First-principles data

SCAN+rVV10 predicts that cubic CuInNbNi (F-43m, No. 216) has a calculated electronic band gap of 0.00 eV.

r2SCAN predicts that rhombohedral As2Ga3InP2 (R3m, No. 160) (remark: without LO-TO splitting) has an ω_max(Γ) of 365 cm⁻¹.

PET-OMat-S (machine-learned potential) gives hexagonal CdSe an average volume per atom of 29.9 Å³ per atom. When CdSe (P63mc) is measured, the volume is 28.05 Å³/atom (diffraction).

PBEsol predicts that rhombohedral CGe2Si7 (R3m, No. 160) has a bulk modulus B of 95 GPa.